First-principles data

We ran PBEsol on Zr3TiSb2 (space group P-4m2) and found that its volume is 20.9 Å³ per atom.

When S6Ti2Zr (space group #162) is calculated with r²SCAN+rVV10, the volume is 20.5 Å³ per atom.

We ran r²SCAN+rVV10 on Cl6PRb (space group #166) and found that its net magnetic moment is 0.00 μB per atom.

When Ga2InLuO6 (space group #8) is calculated with r2SCAN, the density is 6.90 g/cm³, the energy above competing phases is 39 meV/atom and the cohesive energy is 5.40 eV/atom.

When Co2LiO4 (space group #10) is calculated with r2SCAN, the formation energy is -1.48 eV per atom.

When CdLaNaO3 (space group #44) is calculated with r2SCAN, the volume is 14.6 Å³ per atom.

When Ag4ZnTeO6 (space group P3112) is calculated with HSE06, the computed band gap is 1.17 eV.

When CdSe4SnTl2 (space group #121) is calculated with HSE06, the computed band gap is 1.23 eV. In the lab, CdSe4SnTl2 (I-42m) shows a band gap of 1.39 eV (optical).

We ran r2SCAN on thallous perrhenate (space group #198) and found that its formation energy is -1.64 eV per atom.

We ran r2SCAN on CaLuNi (space group #59) and found that its net magnetic moment is 0.00 μB per atom.

When InNb3 (space group #225) is calculated with r2SCAN, the density is 8.70 g/cm³, the cohesive energy is 5.38 eV/atom and the states at Fermi level is 0.476 per eV per atom.

We ran r²SCAN+rVV10 on rhombohedral rubidium germanium triiodide (space group #160) and found that its net magnetic moment is 0.00 μB per atom.

We ran r2SCAN on BaGeHg (space group #187) and found that its formation energy is -0.60 eV per atom.

We ran r²SCAN+rVV10 on NaLiMg2As2 (space group P-4m2) and found that its change of the mean refractive index with pressure is -13.09 10⁻³ per GPa, its largest stress-optic coefficient is 18.54 per TPa, its largest acousto-optic figure of merit for longitudinal sound is 14.16 10⁻¹⁵ s³/kg and its largest Brillouin figure n⁷p²/ρv is 123.4 10⁻⁹ m² s/kg.

We ran r2SCAN on benitoite-type BaGe3O9Ti and found that its largest coupling of a longitudinal thickness vibration is 0.1 %, its largest longitudinal piezoelectric strain coefficient is 1.1 pC/N, its largest longitudinal piezoelectric stress coefficient is 0.11 C/m², its largest transverse coefficient e31,f of a clamped film is 0.15 C/m², its largest longitudinal piezoelectric voltage coefficient is 10.7 mV m/N and its largest harvesting figure e31,f²/ε is 0.2 GPa.

We ran r2SCAN on Ge2Na2O7Sn2 (space group #150) and found that its volume is 15.2 Å³ per atom.

We ran HSE06 on GaN3Sr3 (space group #176) and found that its computed band gap is 1.42 eV.

When Na3BaTl2 (space group P6/mmm) is calculated with PBEsol, the net magnetic moment is 0.00 μB per atom.

When HgTe3Tl4 (space group #140) is calculated with r²SCAN+rVV10, the net magnetic moment is 0.00 μB per atom.

When Mo2CH (space group #141) is calculated with PBEsol, the formation energy is -0.18 eV per atom.

We ran r2SCAN on B31 nickel monosilicide and found that its formation energy is -0.47 eV per atom. Measurements on it find a formation enthalpy of -89.6 kJ/mol (298 K).

When cubic spinel zinc orthogermanate is calculated with HSE06, the computed least direct gap is 3.48 eV, the density is 6.12 g/cm³ and the energy above competing phases is 80 meV/atom. In the lab, Zn2GeO4 (R-3) shows a band gap of 4.4 eV (powder, diffuse reflectance). In the lab, Zn2GeO4 (hexagonal, R-3) shows a density of 4.82 g/cm³.

When HgSrTl2 (space group #123) is calculated with r2SCAN, the width of the hyperbolic range of photon energy is 0.00 eV, the chroma C* is 7, the lightness L* is 94, the redness a* is -3, the yellowness b* is 6 and the least plasma energy over polarisations is 6.43 eV.

We ran r²SCAN+rVV10 on AsSSb2Th2 (space group #11) and found that its formation energy is -1.42 eV per atom.